Simulation summary

Calculations on InAuO [Cmme, No. 67] with DFT-PBE yield an atomic volume of 21.6 Å3/atom.
With DFT-PBEsol, we obtain for rutile MgF2 (-1.2% (001) biaxial strain) a static εr of 5.4. Experiment gives unstrained MgF2 (P42/mnm) a static permittivity of 5 (bulk value).
Calculations on NiCuZn2 [Pmmm, No. 47] (-2.4% (010) biaxial strain) with DFT-PBE yield a lowest zone-center optical phonon frequency (negative if imaginary) of 116.1 cm⁻¹.
Calculations on CsCl-type FeRh with optB88-vdW yield a magnetic moment per atom of 2.08 μB/atom. Measurements on it find a saturation moment per atom of 1.85 μB (CsCl-type, polycrystal, 52.0 at.% Rh; high-temperature ferromagnetic phase, extrapolated to 0 K, magnetization).
Calculations on Bi4Ti3O12 [C2/m, No. 12] with DFT (LDA) yield a harmonic mean of the directional hole effective masses of 1.651 m₀.
Calculations on CSi5 [Imm2, No. 44] with DFT-PBEsol yield a formation enthalpy of 0.12 eV/atom.
Calculations on HfZrNb3N5 [Imm2, No. 44] with PET-OMat-S (machine-learned potential) yield an atomic volume of 11.4 Å3/atom.
With DFT-PBEsol, we obtain for Mn [Im-3m, No. 229] an atomic volume of 10.5 Å3/atom. Experimentally, Mn (I-43m) has a volume of 12.21 Å³/atom (298 K, diffraction).
Calculations on ordered Ga2P0.5Sb0.5Bi [I-42m, No. 121] (under 0.5 GPa) with PET-MAD-S 1.6+D3(BJ) (machine-learned potential) yield an atomic volume of 27.2 Å3/atom.
Calculations on AgCuNiSn [Pmm2] with DFT-PBE yield an atomic volume of 15.9 Å3/atom.
Calculations on ordered Ge0.4Si0.6 [C2/m, No. 12] (+2.4% (001) biaxial strain) with GFN1-xTB (tight binding) yield an E_strained − E_unstrained of 10.04 meV/atom and a direction-averaged in-plane stress σip (positive for tension) of 2.831 GPa.
With PBE+D3(BJ), we obtain for SbVCl4I4 [Pmmm] (+3% shear strain between [100] and [001]) an average DOS within approximately ±0.2 eV of the Fermi level of 0.386 states/eV per atom, a spin polarisation of the electronic states near the Fermi level of 34.36 %, a largest local spin magnetic moment μ_spin of 1.046 μ_B, an E_strained − E_unstrained of 0.987 meV/atom and a shear stress τ of 0.353 GPa.